First-principles data

Task: estimate the PET-MAD-S 1.6 (machine-learned potential) result for HfTiCu2Si4 (space group #99).
Answer: volume 14.3 Å^3/atom

Q: What does GGA-PBEsol give for Ba2Ca5 (space group #12)?
A: The volume is 45.2 Å^3/atom.

Q: What does GGA-PBEsol give for PtNiGeSi (space group #31)?
A: The volume is 14.1 Å^3/atom.

Q: What does GGA-PBEsol give for Au2Ag (space group #164)?
A: The volume is 16.8 Å^3/atom.

Q: What does SevenNet-l3i5 (machine-learned potential) give for B31 nickel monosilicide?
A: The volume is 12.2 Å^3/atom.
As measured, it has a volume of 12.10 Å³/atom (diffraction).

Q: What does PBE+D3(BJ) give for NbMo3S3Se2Te3 (space group #6)?
A: The volume is 20.8 Å^3/atom.

Q: What does GGA-PBEsol give for ilmenite CdSnO3 (space group R-3)?
A: The volume is 13.1 Å^3/atom.

Q: What does PET-OMAD-S (machine-learned potential) give for zinc germanium dinitride (space group #166)?
A: The volume is 9.5 Å^3/atom.
Experimentally, ZnGeN2 (Pna21) has a volume of 11.40 Å³/atom (diffraction).

Q: What does revTPSS give for Pb2TeS (space group #123)?
A: The volume is 30.5 Å^3/atom.

Q: What does GGA-PBE give for Na2Li4MnCl8 (space group #139)?
A: The volume is 20.7 Å^3/atom.

Q: What does GGA-PBEsol give for Mg6SeS5 (space group #157)?
A: The volume is 23.1 Å^3/atom.

Task: estimate the PET-MAD-S 1.6 (machine-learned potential) result for Mg2Zn3Te5 (space group #44).
Answer: volume 30.5 Å^3/atom

Task: estimate the LDA result for CuAu-ordered Ga2SbAs (space group #115).
Answer: volume 24.9 Å^3/atom

Q: What does GGA-PBEsol give for strontium disilicide (space group #212)?
A: The volume is 22.8 Å^3/atom.
Measurements on it find a volume of 23.04 Å³/atom (diffraction).

Task: estimate the GGA-PBEsol result for VW2Ge6 (space group C2/m).
Answer: volume 14.7 Å^3/atom

Task: estimate the GGA-PBEsol result for HgZnO2 (space group P3m1).
Answer: volume 14.2 Å^3/atom